MgCd (P4/mmm)
functional: DFT (LDA)
average volume per atom: 19.7 Å^3/atom
measured: MgCd (Pmma): volume 21.31 Å³/atom (diffraction)

ScBi3V2O9 (C2/m)
functional: MACE-MPA-0 (machine-learned potential)
average volume per atom: 13.4 Å^3/atom